Benchmark for β-BaCu4S3

Volume: lab: 18.24 Å³/atom (diffraction) | calculated: r2SCAN+rVV10 17.63 Å³/atom; PBE 18.3 Å³/atom; r2SCAN 17.95 Å³/atom